DFT results

At the PET-OMat-S (machine-learned potential) level, C11b PdZr$_{2}$ shows a Voigt–Reuss–Hill shear modulus of 41.46 GPa, a Young's modulus E in the Hill approximation of 111.2 GPa, an elastic constant C$_{11}$ of 179.1 GPa, an elastic constant C$_{12}$ of 92.48 GPa, an elastic constant C$_{13}$ of 97.64 GPa and an elastic constant C$_{33}$ of 131.5 GPa.
According to PET-OMAD-S (machine-learned potential), IrPtGeSi [Pm] has a Voigt–Reuss–Hill shear modulus of 74.52 GPa and a Young's modulus E in the Hill approximation of 197.4 GPa.
At the PET-OMat-S (machine-learned potential) level, Nb$_{2}$TaC$_{3}$ [C2/m, #12] (C2/m-ordered) shows a Voigt–Reuss–Hill shear modulus of 164.6 GPa, a Young's modulus E in the Hill approximation of 416.2 GPa, a Γ-point frequency of the computational cell's topmost phonon branch of 645.3 1/cm and an energy relative to the ordered Immm structure of -0.118 meV per atom.
According to PET-OMat-S (machine-learned potential), sulfur [P3$_{1}$21, #152] has a Voigt–Reuss–Hill shear modulus of 3.81 GPa, a Young's modulus E in the Hill approximation of 9.32 GPa, an elastic constant C$_{11}$ of 2.64 GPa, an elastic constant C$_{12}$ of 0.07 GPa, an elastic constant C$_{13}$ of 0.00 GPa and an elastic constant C$_{33}$ of 83.22 GPa. Experiment gives S (Fddd) a Young's modulus of 19.4 GPa. Experiment gives S (orthorhombic, Fddd) a shear modulus of 5.3 GPa (single crystal, 298 K, isotropic aggregate value).
According to SevenNet-0 (machine-learned potential), YScCoNi [Pmc21] (remark: doubtful: it relaxed to a cell whose proportions differ from the given one's by over 8%) has a Voigt–Reuss–Hill shear modulus of 20.04 GPa and a Young's modulus E in the Hill approximation of 56.15 GPa.
According to PET-OMAD-S (machine-learned potential), B2 ZnY has a Voigt–Reuss–Hill shear modulus of 30.30 GPa, a Young's modulus E in the Hill approximation of 77.68 GPa, an elastic constant C$_{11}$ of 83.12 GPa, an elastic constant C$_{12}$ of 47.38 GPa, an elastic constant C$_{44}$ of 43.17 GPa and a VRH Poisson's ratio of 0.282. When it is measured, the C11 is 94 GPa, the C12 is 46.5 GPa (single crystal, single-crystal measurement) and the C44 is 47.3 GPa (single crystal, single-crystal measurement).
According to PBEsol, zinc-blende Si$_{0.5}$Sn$_{0.5}$ has a Voigt–Reuss–Hill shear modulus of 38.10 GPa, a Young's modulus E in the Hill approximation of 94.71 GPa, a ΔE (vs. R$\bar{3}$m phase) of -84.28 meV per atom, a VRH Poisson's ratio of 0.243 and an empirically estimated Vickers hardness of 5.753 GPa.
At the SevenNet-l3i5 (machine-learned potential) level, In5PAs2Sb2 [Imm2] shows a Voigt–Reuss–Hill shear modulus of 19.13 GPa, a Young's modulus E in the Hill approximation of 50.02 GPa, a VRH Poisson's ratio of 0.308, an empirically estimated Vickers hardness of 2.888 GPa, a longitudinal sound velocity v$_{l}$ (polycrystalline) of 3.620 km s⁻¹ and a transverse acoustic velocity v$_{T}$ in polycrystalline form of 1.908 km s⁻¹.